DFT results

## PtNiGeSi in Pmm2
DFT (r2SCAN) results
calculated E_gap: 0.00 eV

## AlGa2N3 in Imm2
GW (G0W0 from r²SCAN) results
calculated E_gap: 4.05 eV
observed: AlGa2N3 (alloy, P63mc): band gap 4.09 eV (film, photoluminescence peak)

## Rb2CsNbSe4 in I-42m
DFT (PBEsol) results
calculated E_gap: 2.07 eV

## SrCu2O3 in Cmmm
mBEEF results
calculated E_gap: 0.00 eV

## CaMgSF₂ in P4mm, tetragonal
mTASK results
calculated E_gap: 5.77 eV

## Ag2ZnGeS3Te in Cm
r²SCAN+SOC results
calculated E_gap: 0.46 eV

## RaSnF₆ in R-3, rhombohedral
hybrid DFT (HSE06) results
calculated E_gap: 7.72 eV

## GaAl₆P₄As₃ in R3m, rhombohedral
N12-SX results
calculated E_gap: 2.17 eV

## InGa₂P₂As in I-4m2, tetragonal, at a pressure of 6 GPa
WC results
calculated E_gap: 0.98 eV

## Pb₃SnO₆ in R-3, rhombohedral, -1% axial strain in the [11-20] direction
RS-DDH results
calculated E_gap: 1.85 eV

## W₄SeTe₇ in Cm, monoclinic
AK13 results
calculated E_gap: 0.92 eV

## RuNiSi₂ in Cm, monoclinic
hybrid DFT (HSE06) results
calculated E_gap: 0.00 eV

## Zn₃Sc₂Os in P4/mmm, tetragonal
hybrid DFT (HSE06) results
calculated E_gap: 0.00 eV

## Sc₃CoAl₃Sn₂ in P-62m, hexagonal, constrained to the Sc₃CoAl₃Ge₂ lattice
optB88-vdW results
calculated E_gap: 0.00 eV

## rhombohedral BiAlO3 in R3c
CAM-B3LYP+SOC results
calculated E_gap: 6.54 eV

## CdZn₃Te₄ in R3m, rhombohedral, +4.5% strain along [11-20], no Poisson relaxation
GW (G0W0 from r²SCAN) results
calculated E_gap: 1.89 eV

## Mg₂CdZnS₄ in R3m, rhombohedral
hybrid DFT (HSE06) results
calculated E_gap: 2.06 eV

## PbSe₂ in I4/mcm, tetragonal, at a pressure of 1.5 GPa
DFT (r2SCAN) results
calculated E_gap: 0.00 eV

## TaVCSi in P-3m1, trigonal
HISS results
calculated E_gap: 0.00 eV

## WTi₂Si₆ in C222, orthorhombic, constrained to the WMo₂Si₆ lattice
hybrid DFT (HSE06) results
calculated E_gap: 0.00 eV

## KNaCdTe₂ in I-4m2, tetragonal, constrained to the KNaHgTe₂ lattice
GW (G0W0 from r²SCAN) results
calculated E_gap: 2.13 eV

## LaTi2Ga4 in I4/mmm
hybrid DFT (HSE06) results
calculated E_gap: 0.00 eV

## C54 TiSi₂, +2.4% axial strain in the [100] direction
DFT (r2SCAN) results
calculated E_gap: 0.00 eV
observed: unstrained TiSi2 (face-centred orthorhombic, Fddd): band gap 0 eV (a metal, no gap)

## M-YNbO₄
DFT (LDA) results
calculated E_gap: 3.71 eV
observed: optical gap 4.4 eV (luminescence excitation spectrum)

## LaNiIn₃ in I-4m2, tetragonal
LAK results
calculated E_gap: 0.00 eV

## Hf2TaSe3Te3 in P3m1, -1.5% biaxial strain in the (0001) plane
DFT (LDA) results
calculated E_gap: 0.00 eV

## Ba3Sr2N2S2 in Cm
DFT (r2SCAN) results
calculated E_gap: 0.89 eV

## Ti₃PtS₄Se₂Te₂ in P1, triclinic, constrained to the Sn₃PtS₄Se₂Te₂ lattice
B3PW91 results
remark: doubtful: a control may not isolate what it is meant to, or may not be quite as described
calculated E_gap: 1.41 eV

## Li₄AgCl₅ in R3m, rhombohedral, -1% axial strain in the [1-100] direction
HSE12s results
calculated E_gap: 4.40 eV

## AgCu₂InS₄ in I-42m, tetragonal
HSE12s results
calculated E_gap: 0.00 eV

## CdZn₃Se₄ in P-4m2, tetragonal
hybrid DFT (HSE06) results
calculated E_gap: 2.08 eV
observed: CdZn3Se4 (alloy, F-43m): band gap 2.46 eV (film, 15 K, photoluminescence)

## PdAl₂Se₄ in I-42m, tetragonal
DFT (LDA) results
calculated E_gap: 0.00 eV